Calculated properties

hcp Li (P63/mmc), -1% uniaxial strain along [11-20] by DFT (PBEsol) => calculated E_gap 0.0 eV [experimental value: unstrained Li (phase not stated): band gap 0 eV (a metal, no gap)]
cubic perovskite caesium calcium chloride, (110) in-plane biaxial strain of +1.5% by GW (G₀W₀@PBE) => calculated E_gap 7.7 eV
InAl2B3N6 (P-6m2, No. 187) by r²SCAN+D3(BJ) => calculated E_gap 0.0 eV
ordered Si2.5Ge0.5C2 (Cm, No. 8), uniaxial strain ∥ [100]: +1%, transverse dimensions constant by PBE+D3 => calculated E_gap 0.0 eV
WCrO6 (P4cc, No. 103), pressure: 2.5 GPa by DFT (PBEsol) (remark: doubtful) => calculated E_gap 0.0 eV
SnPb3Se4 (Cmmm), +0.75% biaxial strain in the (001) plane by DFT (PBE) => calculated E_gap 0.0 eV
ordered SnS0.5SeTe0.5 (P3m1, No. 156), same cell size and shape as Mo2SSe2Te by DFT (LDA) => calculated E_gap 0.0 eV
CaCdF4 (P4/mmm, No. 123), (100) in-plane biaxial strain of +1.6% by DFT (PBEsol) => calculated E_gap 4.0 eV
InSe (indium(II) selenide) (R3m, No. 160), (0001) in-plane biaxial strain of -0.75% by PBE+D3(BJ) => calculated E_gap 0.4 eV [experimental value: unstrained InSe (γ, R3m): band gap 1.29 eV]
ordered ScIn0.5Ga0.5O3 (R3, No. 146), (0001) in-plane biaxial strain of +1.5% by DFT (LDA) => calculated E_gap 3.2 eV
PbSrSn2O6 (P4/mmm, No. 123) by PBE0@PBE => calculated E_gap 3.9 eV
In3P2As (Pmn21, No. 31) by HSE06@PBE => calculated E_gap 0.8 eV
CdNiTe2 (R-3m, No. 166), same cell size and shape as MnNiTe2 by DFT (PBE) => calculated E_gap 0.0 eV
InAl5N6 (R3, No. 146) by DFT (PBEsol) => calculated E_gap 2.9 eV
ordered Sn0.75Ge0.25O2 (R-3, No. 148) by DFT (PBEsol) => calculated E_gap 0.5 eV
Hf2TiGeO8 (Cm, No. 8), (001) in-plane biaxial strain of +1% by HSEsol => calculated E_gap 4.6 eV
SnGeTiSiO8 (Imm2) by hybrid DFT (HSE06) => calculated E_gap 3.7 eV
AlGa5Se6, 2D sheet, biaxially strained in plane by -0.75% by DFT (PBEsol) => calculated E_gap 2.0 eV
Li2TaNbO6 (R-3) by HSE06@PBE => calculated E_gap 4.8 eV
Ti2CN (P3m1, No. 156), +2.4% uniaxial deformation along [0001] by DFT (LDA) => calculated E_gap 0.0 eV
Ba3HfTi2O9 (Cmm2, No. 35) by B3LYP => calculated E_gap 4.1 eV
WVSi4 (Cmmm, No. 65) by DFT (PBE) => calculated E_gap 0.0 eV
ordered GaP0.25As0.75 (R3m, No. 160), (0001) in-plane biaxial strain of +0.5% by PBEsol+D3(BJ) => calculated E_gap 0.3 eV [experimental value: GaP0.25As0.75 (alloy, F-43m): band gap 1.72 eV (film, photoluminescence)]
rock salt lanthanum monoarsenide (Fm-3m, No. 225) by PBEsol+SOC => calculated E_gap 0.0 eV
Ta5NbN6 (P-6, No. 174) by BLYP => calculated E_gap 0.0 eV
Ga2InN3 (P-3m1, No. 164), uniaxial strain ∥ [11-20]: +2%, transverse dimensions constant by DFT (PBE) (remark: doubtful: the gap is so narrow that the bands may be crossed or inverted) => calculated E_gap 0.1 eV
BaTiO2S (P4/mmm) by PBEsol+U => calculated E_gap 0.9 eV
Ge3C2S2 (P3, No. 143), +3% (0001) biaxial strain, out-of-plane dimension fixed by DFT (LDA) => calculated E_gap 0.0 eV
SnO (tin(II) oxide) (Pmn21, No. 31), pressure: 3 GPa by DFT (LDA) => calculated E_gap 0.9 eV [experimental value: SnO (P4/nmm) at ambient pressure: band gap 0.7 eV]
LaCuS2 (P21/c, No. 14), uniaxial strain ∥ [010]: +2%, transverse dimensions constant by DFT (PBEsol) => calculated E_gap 1.1 eV
Ti4Fe2O (C2/m, No. 12), +1.5% (001) biaxial strain, out-of-plane dimension fixed by DFT (PBE) (remark: doubtful) => calculated E_gap 0.0 eV
Ba3ZrOsO7 (I4mm, No. 107) by optB88-vdW => calculated E_gap 0.0 eV